Calculated properties

HSE06@PBE gives CsInOS (Pmm2) a computed smallest direct gap of 1.423 eV. PBEsol predicts that LaYTaNbO₈ (P2, no. 3) ((001)-plane biaxial strain: +1.5%) has a computed smallest direct gap of 3.699 eV. PBEsol predicts that a two-dimensional structure of In₆Se₅S has a computed smallest direct gap of 1.765 eV. PBE gives BAl₂N₃ (P6₃mc, no. 186) a computed smallest direct gap of 4.577 eV. LAK predicts that alpha-CsPbBr₃ ((001)-plane biaxial strain: +0.75%) has a computed smallest direct gap of 2.416 eV. HSE06 gives the titanium germanide TiGe (F-43m, no. 216) a computed smallest direct gap of 0.665 eV. LDA (VWN) gives AlTlS2 (P63/mmc) (on the lattice of ScTlS2) a computed smallest direct gap of 1.295 eV. PBEsol gives Pb₅S₂Se₂Te (R-3m, no. 166) a computed smallest direct gap of 0.295 eV. When CdO (Fm-3m) is measured, the smallest direct gap is 2.3 eV (approximate). PBE0 gives zinc-blende CdO a computed smallest direct gap of 1.482 eV. In experiments on SiC (F-43m), the smallest direct gap is 6.0 eV (cubic, 300 K). HSE06 gives 3C-SiC (F-43m, no. 216) a computed smallest direct gap of 5.724 eV. GW (G0W0@PBE) gives Al₂SbAs (P-4m2, no. 115) a computed smallest direct gap of 1.367 eV. HSE06@PBE predicts that PbSiC₂ (R3m, no. 160) has a computed smallest direct gap of 1.649 eV. HSE06@PBE predicts that a two-dimensional structure of tungsten sulfide WS₂ has a computed smallest direct gap of 2.492 eV. PBE predicts that SnSi₃Ge₄ (I-42m, no. 121) (sheared by +3.6% between the [001] and [110] axes) (remark: doubtful: the gap is so narrow that the bands may be crossed or inverted) has a computed smallest direct gap of 0.341 eV. PBEsol gives the cadmium mercury tungsten oxide CdHgW₂O₈ (P2, no. 3) a computed smallest direct gap of 2.443 eV. When SnO2 (Pbcn) is measured, the band gap is 3.74 eV (film, optical transmission). GLLB-SC gives alpha-PbO2-type SnO₂ a computed smallest direct gap of 3.144 eV.